{"formula": "HfS2", "sg": "R-3m", "xc": "r2SCAN and r2SCAN+rVV10", "ε_inf": 7.36, "ionic part of the relative permittivity": 18.1, "optical index n": 2.71, "birefringence Δn": 0.806, "normal-incidence reflectance below the band gap": 0.213, "electronic polarizability αe [Å³ per formula unit]": 11.0, "experiment": "HfS2 (P-3m1): electronic permittivity = 6.2 (in the basal plane), refractive index = 2.49"}